DFT results

formula	space group	theory	result	expt.
GaAsO3	R3m	hybrid DFT (HSE06)	computed smallest valence-to-conduction band separation at the same k-point 5.34 eV; computed band gap including spin-orbit coupling 4.42 eV	-
CaZrV2O7	C2	hybrid DFT (HSE06)	computed smallest valence-to-conduction band separation at the same k-point 2.51 eV	-
La3SbO3	C2/m	hybrid DFT (HSE06)	computed smallest valence-to-conduction band separation at the same k-point 1.42 eV; computed band gap including spin-orbit coupling 1.26 eV; computed direct gap E_g,dir with spin-orbit coupling included 1.41 eV	-
Na3LaNp2Te6	C2/m	hybrid DFT (HSE06)	computed smallest valence-to-conduction band separation at the same k-point 1.89 eV	-
Ra3Tc2O8	R-3m	hybrid DFT (HSE06)	computed smallest valence-to-conduction band separation at the same k-point 2.82 eV	-
Pb2CdO2IBr	Cm	hybrid DFT (HSE06)	computed smallest valence-to-conduction band separation at the same k-point 3.20 eV; computed band gap including spin-orbit coupling 2.69 eV; computed direct gap E_g,dir with spin-orbit coupling included 2.87 eV	-
KBa4(BO3)3	Ama2	DFT (r2SCAN)	computed smallest valence-to-conduction band separation at the same k-point 4.47 eV	-
C9H18O5	P21	hybrid DFT (HSE06)	computed smallest valence-to-conduction band separation at the same k-point 6.87 eV; computed band gap including spin-orbit coupling 6.81 eV	-
C12H12N10O10S2Zn	P-1	hybrid DFT (HSE06)	computed smallest valence-to-conduction band separation at the same k-point 5.03 eV; computed band gap including spin-orbit coupling 4.98 eV	-
C6H5Cl3Se	P-1	hybrid DFT (HSE06)	computed smallest valence-to-conduction band separation at the same k-point 3.02 eV; computed band gap including spin-orbit coupling 3.01 eV	-
KNa3RuO5	C2/m	DFT (r2SCAN)	computed smallest valence-to-conduction band separation at the same k-point 1.34 eV	-
Ba2BiTaO6	C2/m	hybrid DFT (HSE06)	computed smallest valence-to-conduction band separation at the same k-point 3.60 eV; computed band gap including spin-orbit coupling 2.91 eV; computed direct gap E_g,dir with spin-orbit coupling included 2.96 eV	Ba2BiTaO6 (R-3): band gap 3.2 eV (film, 40 nm, optical absorption)
Li2US4	Imma	DFT (r2SCAN)	computed smallest valence-to-conduction band separation at the same k-point 0.86 eV; computed band gap including spin-orbit coupling 0.56 eV	-
uranium oxide telluride	P4/nmm	hybrid DFT (HSE06)	computed smallest valence-to-conduction band separation at the same k-point 0.10 eV	-
Cs2MgBr4	I4/mmm	hybrid DFT (HSE06)	computed smallest valence-to-conduction band separation at the same k-point 5.23 eV; computed band gap including spin-orbit coupling 4.93 eV	-
Cu2V3(P5TeO20)(PO4)	P1	hybrid DFT (HSE06)	computed smallest valence-to-conduction band separation at the same k-point 1.46 eV; computed band gap including spin-orbit coupling 1.46 eV	-
VO(SeO4)	C2/c	hybrid DFT (HSE06)	computed smallest valence-to-conduction band separation at the same k-point 2.57 eV	-
Mg3NF3	Pm-3m	hybrid DFT (HSE06)	computed smallest valence-to-conduction band separation at the same k-point 5.36 eV; computed band gap including spin-orbit coupling 5.36 eV	-
Li3CoCr3O8	R-3m	hybrid DFT (HSE06)	computed smallest valence-to-conduction band separation at the same k-point 2.30 eV	-
LiNbAs2O6	C2	hybrid DFT (HSE06)	computed smallest valence-to-conduction band separation at the same k-point 4.57 eV; computed band gap including spin-orbit coupling 4.48 eV	-
lead(II) squarate	I41/amd	DFT (r2SCAN)	computed smallest valence-to-conduction band separation at the same k-point 3.81 eV; computed band gap including spin-orbit coupling 3.32 eV	-
SiPN3	P21	GW (G0W0@r2SCAN)	computed smallest valence-to-conduction band separation at the same k-point 6.83 eV; quasiparticle residue at the top of the valence band 0.80; Z factor at the conduction band edge 0.83	-
Hg3S2	Fdd2	hybrid DFT (HSE06)	computed smallest valence-to-conduction band separation at the same k-point 2.04 eV; computed band gap including spin-orbit coupling 1.98 eV; computed direct gap E_g,dir with spin-orbit coupling included 1.98 eV	-
PbC12N4H10Br2	P-1	hybrid DFT (HSE06)	computed smallest valence-to-conduction band separation at the same k-point 2.55 eV; computed band gap including spin-orbit coupling 2.45 eV; computed direct gap E_g,dir with spin-orbit coupling included 2.49 eV	-
K2ZrTiO5	Cmc21	hybrid DFT (HSE06)	computed smallest valence-to-conduction band separation at the same k-point 5.32 eV; computed band gap including spin-orbit coupling 5.31 eV	-
RuBi4I2	I4/m	r2SCAN+rVV10	computed smallest valence-to-conduction band separation at the same k-point 0.67 eV; computed band gap including spin-orbit coupling 0.60 eV	-
BiSbO3	R-3	hybrid DFT (HSE06)	computed smallest valence-to-conduction band separation at the same k-point 3.55 eV; computed band gap including spin-orbit coupling 2.82 eV; computed direct gap E_g,dir with spin-orbit coupling included 3.31 eV	-
LaRhO3	Pnma	GW (G0W0@r2SCAN)	computed smallest valence-to-conduction band separation at the same k-point 1.61 eV; quasiparticle residue at the top of the valence band 0.70; Z factor at the conduction band edge 0.71; computed band gap including spin-orbit coupling 1.61 eV; computed direct gap E_g,dir with spin-orbit coupling included 1.61 eV	band gap 1.6 eV, band gap 1.35 eV
Ag3SF	P21/c	DFT (r2SCAN)	computed smallest valence-to-conduction band separation at the same k-point 0.41 eV	-
(H3O)Cr(H5O2)F5·2H2O	Pc	r2SCAN+U+rVV10	computed smallest valence-to-conduction band separation at the same k-point 3.69 eV	-
AgAuP3	C2/m	hybrid DFT (HSE06)	computed smallest valence-to-conduction band separation at the same k-point 1.44 eV; computed band gap including spin-orbit coupling 0.55 eV; computed direct gap E_g,dir with spin-orbit coupling included 1.37 eV	-
Li3CeNp2S6	C2/m	hybrid DFT (HSE06)	computed smallest valence-to-conduction band separation at the same k-point 1.64 eV	-